Q: What does r2SCAN+SOC give for hexagonal W2MoCrN4 in P-6m2?
A: The density of states within about 0.4 eV of the Fermi level is 0.533 states/eV per atom.

Q: What does PET-OMAD-S (machine-learned potential) give for a Ca-on-Mg substitution in cubic MgRhPdZn in F-43m (1-in-8 replacement)?
A: The substitution energy is 0.75 eV.

Task: estimate the r2SCAN+D4 result for a Sb-on-S substitution (next to 2 Ac, 1 La and 3 Rb) in monoclinic Rb2AcLaS4 in P2/m (1-in-16 replacement).
Answer: net spin moment of the cell 1 μB and largest spin moment on one atom 0.541 μB

Q: What does DFT (r2SCAN) give for Sr2Zn3O5 in Immm?
A: The hole mass (harmonic mean over directions) is 1.274 m_e.

Task: estimate the DFT (r2SCAN) result for orthorhombic KThCuS3 in Cmcm.
Answer: lattice constant a 4.084 Å, lattice constant b 13.93 Å and lattice constant c 10.60 Å
Experiment gives it a = 4.076, b = 13.864, c = 10.541 Å (on the paper's own axes).

Q: What does hybrid DFT (HSE06) give for IrCuZnGa in I-4m2?
A: The theoretical band gap is 0.00 eV.

Q: What does hybrid DFT (HSE06) give for the (100) surface of Sr2MnO3F in P4/nmm (9.5 Å film) (remark: not the ground state)?
A: The net magnetic moment is 0.57 μB/atom.

Q: What does DFT (PBEsol) give for a neutral Pd monovacancy in tetragonal TiPt9Pd2 in P4/mmm (24-site supercell, all Δμ = 0 relative to the elemental phases)?
A: The formation energy is 1.00 eV.

Q: What does DFT (PBEsol) give for tetragonal Na4InBr5 in I4/m?
A: The volume is 28.1 Å³/atom.

Task: estimate the DFT (r2SCAN) result for a Co-on-Ni substitution (4-fold site) in orthorhombic Sr2RhNi3Sb4 in C222 (1-in-9 replacement) (remark: doubtful: the k-mesh, or the interpolation on it, may be too coarse).
Answer: lattice constant a 6.388 Å and lattice constant b 6.435 Å

Q: What does DFT (r2SCAN) give for the tetragonal Hf3TaMn4 (110) surface in P4/mmm (t_film = 10.9 Å) (remark: doubtful)?
A: The work function is 4.43 eV.

Q: What does hybrid DFT (HSE06) give for a S-on-Br substitution in rhombohedral RbZn2BO3Br2 in R32 (1-in-8 replacement)?
A: The theoretical widest gap near the Fermi level is 2.980 eV, the theoretical gap between filled and empty levels is 1.572 eV, the net spin moment of the cell is 1 μB and the largest spin moment on one atom is 0.526 μB.
In the lab, undoped RbZn2BO3Br2 (R32) shows an optical gap of 5.79 eV (UV absorption edge).

Q: What does DFT (r2SCAN) give for Ga substituting for Sn in K2SnHfSe4 in P2/m (1 in 4) (remark: doubtful)?
A: The substitution energy is 0.27 eV.

Q: What does BLYP+D3(BJ) give for the tetragonal CsMgBi (100) surface in P4/nmm (t_film = 12.5 Å)?
A: The electron affinity is 1.98 eV.

Task: estimate the MVS result for the hexagonal YAuSi (11-20) surface in P63mc (t_film = 6.4 Å) (remark: doubtful).
Answer: density of states within about 0.2 eV of the Fermi level 0.357 states/eV per atom

Q: What does DFT (PBEsol) give for tetragonal PdAuSn in I4mm?
A: The bulk modulus is 134 GPa.

Task: estimate the hybrid DFT (HSE06) result for tetragonal Hf8B5C3 in I4/mmm (remark: doubtful: it includes the strain energy of another functional's geometry).
Answer: formation energy -0.65 eV/atom

Task: estimate the SevenNet-l3i5 (machine-learned potential) result for the orthorhombic TiV2Si6 (001) surface in C222 (t_film = 6.4 Å).
Answer: surface energy 2.06 J/m2

Task: estimate the HSE12s result for the monoclinic Ag3Sn4 (001) surface in C2/m (t_film = 16.6 Å) (remark: doubtful).
Answer: density of states within about 0.2 eV of the Fermi level 0.341 states/eV per atom

Q: What does r2SCAN+D3(BJ)-ATM give for trigonal Ga3N2P in P3m1?
A: The density of states within about 0.2 eV of the Fermi level is 0.056 states/eV per atom.

Task: estimate the PET-OMat-S (machine-learned potential) result for trigonal CrMoCN in P3m1.
Answer: elastic constant C44 239.7 GPa, Poisson's ratio (Hill average) 0.234, longitudinal speed of sound in a polycrystal 8.550 km/s, transverse speed of sound in a polycrystal 5.041 km/s and elastic Debye temperature 788.6 K

Q: What does hybrid DFT (HSE06) give for neutral H in an interstitial position in tetragonal MgPd2Ga in P4/mmm (32-site supercell, all Δμ = 0 relative to the elemental phases) (remark: doubtful: it includes the strain energy of another functional's geometry)?
A: The formation energy is 0.72 eV.

Task: estimate the SOGGA11 result for a Ti-on-Mn substitution in cubic V6MnIn in Pm-3 (1-in-4 replacement).
Answer: density of states within about 0.4 eV of the Fermi level 1.136 states/eV per atom

Q: What does r2SCAN+SOC give for the orthorhombic Zr2Ru3PdSi3 (110) surface in Amm2 (t_film = 5.3 Å)?
A: The work function is 3.90 eV.